chalcopyrite GaLiTe$_{2}$ (space group I-42d)
functional: PET-OMAD-S (machine-learned potential)
volume per atom: 29 Å3/atom

Ba-I
functional: LDA
volume per atom: 54 Å3/atom
measured: volume = 63.44 Å³/atom (300 K, diffraction)

Al$_{2}$TaTi (space group P4/mmm), 1/1 superlattice
functional: PET-OMat-S (machine-learned potential)
volume per atom: 17 Å3/atom

MgHgS2 (space group P-4m2)
functional: PET-MAD-S 1.6+D3(BJ) (machine-learned potential)
volume per atom: 24 Å3/atom

CPZr$_{2}$ (space group P-3m1)
functional: GGA-PBEsol
volume per atom: 15 Å3/atom

AlCu (space group P2/m)
functional: GGA-PBEsol
volume per atom: 13 Å3/atom
measured: AlCu (C2/m): volume = 14.03 Å³/atom (diffraction)

CuIrPtRu (space group P3m1)
functional: optB86b-vdW
volume per atom: 14 Å3/atom

rock-salt ScN (space group Fm-3m), at 6 GPa
functional: GGA-PBEsol
volume per atom: 11 Å3/atom
measured: ScN (Fm-3m) at ambient pressure: volume = 10.94 Å³/atom (diffraction)